First-principles data

According to HSE06 hybrid DFT, rhombohedral InN2Y (R-3m) has a calculated energy gap of 2.70 eV.
According to HSE06@PBE, CaC2 (R-3m) has a calculated energy gap of 4.09 eV.
At the r2SCAN+D3(BJ) level, hexagonal As3B2Sb (P-6m2) shows a calculated energy gap of 0.00 eV.
According to HSE06@PBE, orthorhombic Al3As3Ga2P2 (Imm2) (-1% biaxial strain in the (100) plane) has a calculated energy gap of 2.01 eV.
According to HSE03, tetragonal Hf2O9Pb3Zr (P4/mmm) has a calculated energy gap of 3.30 eV.
According to HSE06@PBE, monoclinic Al2Mg3N4 (C2/c) (+1% biaxial strain in the (100) plane) has a calculated energy gap of 3.81 eV.
At the r2SCAN meta-GGA level, Pd3Au (I4/mmm) shows a calculated energy gap of 0.00 eV.
At the DFT-LDA level, AgScSTe (P1) (on the lattice of AgInSTe) shows a calculated energy gap of 1.15 eV.
According to HSE06 hybrid DFT, rhombohedral Al2BiO6Sc (R3) (on the lattice of BiFeAl2O6) has a calculated energy gap of 4.18 eV.
According to HSE06 hybrid DFT, Pb3CdSSe3 (R3m) (+2% biaxial strain in the (0001) plane, other dimensions held) has a calculated energy gap of 0.96 eV.
According to HSE06@PBE, tetragonal ordered Hf0.5Zr0.5O2 (P-4m2) (+3% shear strain between [001] and [110]) has a calculated energy gap of 6.31 eV.
At the DFT (PBEsol) level, T2-Al2C2Mg (P-3m1) (-2.4% biaxial strain in the (11-20) plane, other dimensions held) shows a calculated energy gap of 1.57 eV.
According to AM05, orthorhombic Al5Ru (Amm2) has a calculated energy gap of 0.00 eV.
According to DFT (PBEsol), ZrSiS (P4/nmm) has a calculated energy gap of 0.00 eV. Measurements on it find a band gap of 0 eV (tetragonal layered, metallic, no gap).
According to DFT-LDA, a sheet of Hf2S4Se3TeTi2 has a calculated energy gap of 0.00 eV.
According to DFT (PBEsol), trigonal ordered Si0.5Ge0.5 (P3m1) has a calculated energy gap of 0.16 eV. When Si0.5Ge0.5 (alloy, amorphous) is measured, the optical gap is 1.45 eV (film, hydrogenated a-Si,Ge:H, about 50 at.% Ge, glow discharge, Tauc plot).